DFT (LDA) gives a (010) slab of Mg₄Se₃Te in Cm, no. 8 (slab thickness = 6.4 Å) a calculated minimum direct band gap of 2.431 eV.
DFT (PBE) gives a (100)-oriented slab of TiSi (titanium monosilicide) (thickness of about 7 Å, with substitution of the outermost Ti by Hf) an electron work function of 3.66 eV.
DFT (PBE) gives the (001) surface of alpha-MgH2 in P42/mnm (12.0 Å film) a γ_surf of 0.69 J m⁻².
DFT (PBEsol) predicts that CaGeHNi in P4/nmm, no. 129 has an average volume per atom of 14.7 Å3/atom. In the lab, CaGeHNi (P4/nmm) shows a volume of 15.52 Å³/atom (diffraction).
SevenNet-0 (machine-learned potential) predicts that a (001) slab of B20 manganese monosilicide in P2₁3, no. 198 (slab thickness = 4.5 Å) (remark: doubtful) has a γ_surf of 1.69 J m⁻².
SevenNet-0 (machine-learned potential) gives the (11-20) surface of WAlN2 in P3m1 (5.9 Å film) a γ_surf of 1.05 J m⁻².
HSE06@PBE predicts that a Se_Te center (next to 1 Cd and 3 Mg) in CdMgTe₃Zn in P6₃mc, no. 186 (1 out of 18) has a calculated max. energy gap near EF of 1.803 eV and a calculated electronic gap between occupied and empty levels of 1.803 eV.
DFT (PBE) predicts that gamma-CsPbI3 in Pnma has an average volume per atom of 48.5 Å3/atom. Experiment gives CsPbI3 (Pnma) a volume of 44.51 Å³/atom (295 K, diffraction).
HSE06@PBE predicts that a sheet of B2CSe in R3m (2 layers) has a calculated minimum direct band gap of 3.568 eV.
PBEsol+D3(BJ) gives a (10-11) slab of Ge₂Sn in P-3m1, no. 164 (6.9 Å thick hydrogen-passivated film) an electron affinity χ of 4.21 eV.
PET-OMat-S (machine-learned potential) predicts that ZnSiP₂ (zinc silicon phosphide) in R3m, no. 160 has an E_f of -0.21 eV per atom. In the lab, ZnSiP2 (I-42d) shows a formation enthalpy of -123.9 kJ/mol.
DFT (r2SCAN) predicts that a neutral V_Ag center (next to 8 Ag and 4 Al) in AgAl in P4/mmm, no. 123 (Ag-rich limit, 24-atom supercell) (remark: doubtful) has a formation enthalpy of 0.72 eV.
DFT (PBE) gives a F_O center in cuprite cuprous oxide (1 out of 8) (remark: doubtful: it includes the strain energy of another functional's geometry) a substitution energy of 1.12 eV.
DFT (PBEsol) predicts that Ba₂OPbSr in P4/mmm, no. 123 (remark: doubtful: the cell and its end members may not have kept one structure) has a ΔE_mix vs. Pm-3m Ba₃PbO and Pm-3m Sr₃PbO of 18.72 meV/atom.
DFT (PBEsol) predicts that an Ag_Au center in AuInTe₂ in R3m, no. 160 (1 out of 7) has a substitution energy of -0.07 eV.
PET-OMat-S (machine-learned potential) predicts that Bi substituting for Zn (site 2 of 4) in MgZn4SSe4 in R3m (1 in 12) has a substitution energy of 2.10 eV.